MgZn3S4 in P-43m, Cu substituting for Zn, 1 in 12
functional: HSE06
computed max. energy gap near E_F: 3.130 eV
computed highest occupied to lowest unoccupied eigenvalue gap: 0.000 eV
measured: Zn0.75Mg0.25S (alloy, P63mc): band gap = 3.95 eV (film, 300 K, optical transmission)

Cu5Sn in No. 65, (100) face, 5.7 Å film
functional: PBEsol
electronic density of states near the Fermi level (within about 0.2 eV): 0.397 states/eV per atom

SrLaCuTe3 in No. 11
functional: r²SCAN+D3(BJ)-ATM
remark: doubtful
m_h* (harmonic average over directions): 0.754 m_e

Pt5PdTe9S3 in Cm
functional: r²SCAN+D3(BJ)
electronic density of states near the Fermi level (within about 0.4 eV): 0.292 states/eV per atom
excess enthalpy over a mechanical mixture of C2/m Pt5PdS12 and C2/m Pt5PdTe12: 40.66 meV per atom

AgNCO in No. 11, Ge-on-O substitution, 1 in 8
functional: rVV10
remark: doubtful: the result may have an error that comes from the set-up or the analysis
maximum local spin moment: 0.200 Bohr magnetons

IrCo3Ni2 in No. 156, (11-20) face, 5.1 Å film
functional: HISS
electronic density of states near the Fermi level (within about 0.2 eV): 0.249 states/eV per atom
spin polarisation in the vicinity of the Fermi level: 19.58 %

Ta5Nb2, (101)-oriented film, about 10 Å thick ({710} on the underlying cubic axes), with V for the outermost Ta
functional: HSE06
computed E_g: 0.00 eV

Al3GaPAs3 in No. 8
functional: r2SCAN
volume: 22.2 Å^3/atom